Compound	Symmetry	Case	Method	Remark	Result	experiment
trigonal InPd6Y2	P-3m1, trigonal	-	DFT (PBEsol)	without LO-TO splitting	highest Γ-point phonon frequency 267 1/cm	-
hexagonal Fe3GaSn2	P6/mmm, hexagonal	-	DFT (PBEsol)	not the ground state	DOS within ~0.2 eV of EF 0.525 states/eV per atom; DOS spin polarization near EF -44.30 %; Voigt–Reuss–Hill shear modulus 69.40 GPa; aggregate Young's modulus Y (VRH) 177.7 GPa; single-crystal elastic constant C11 241.3 GPa; single-crystal elastic constant C12 116.7 GPa	-
monoclinic O6Pt2Sn	C2/m, monoclinic	+3% shear strain between [001] and [010]	HSE06+D3	-	calculated min. direct gap 3.561 eV; energy difference ΔE with respect to the unstrained lattice 2.276 meV atom⁻¹; shearing stress (τ) 1.956 GPa	-
orthorhombic Ge3Se3SnTe	Amm2, orthorhombic	+2% biaxial strain in the (100) plane, other dimensions held	HSE06 hybrid DFT	-	calculated min. direct gap 0.787 eV; median energy of optical transitions 2.341 eV; energy difference ΔE with respect to the unstrained lattice 5.883 meV atom⁻¹; average in-plane stress (σxx + σyy)/2 (tensile > 0) 1.898 GPa	-
LaScPtPdZn4	Amm2	-	PET-OMat-S (machine-learned potential)	-	incompressibility 82 GPa	-
orthorhombic AlGeMn	Pmmn, orthorhombic	spins up-down-up-down	DFT (PBEsol)	-	DOS within ~0.4 eV of EF 0.844 states/eV per atom; largest single-site spin moment (m_max) 2.000 μB	AlGeMn (P4/nmm): ordered moment = 1.4 μB (powder, for Mn, neutron diffraction)
Ba3FeSn2O9	P-3m1	at 5 GPa	sX-LDA	-	calculated energy band gap 0.0 eV	-
triclinic BiSe2	P-1, triclinic	at 4 GPa	HSE12+SOC	-	calculated energy band gap 0.3 eV	-
rhombohedral Ba2LaO6Ta	R-3, rhombohedral	-0.5% biaxial strain in the (11-20) plane	mBJ	doubtful: the cells may differ in a second way, such as a distortion that only some of them made, so their differences needn't come from the stated change	calculated min. direct gap 5.026 eV	-
monoclinic MgO16P4Pb2Zn	C2/m, monoclinic	on the lattice of MgZnSn2P4O16	mBJ	-	calculated min. direct gap 2.626 eV	-
SrCu2S2	P-3m1	-	MS0	-	atomic volume 19 Å3/atom	-
Sc3As2Se	P63/mmc	+3% uniaxial strain along [0001]	r2SCAN meta-GGA	-	avg. transverse strain εT -0.752 %	-
CrCoFe6Pt2Ni6	Cm	-	r2SCAN meta-GGA	doubtful	E_f 0.0 eV/atom	-
trigonal Be3Hg3SeTe5	P3m1, trigonal	-	r2SCAN meta-GGA	-	E_f -0.3 eV/atom	-
cubic NbPbS3	Pm-3m, cubic	-	r2SCAN meta-GGA	-	crystal density 5.837 g/cc; mean NN distance 2.616 angstrom; unit cell dimension a 4.831 angstrom; avg. NN distance at the Pb site (12 neighbors) 3.416 angstrom	-
monoclinic AlAsIn2P2	Cm, monoclinic	-	DFT (PBEsol)	-	electron effective mass 0.08 m_e	-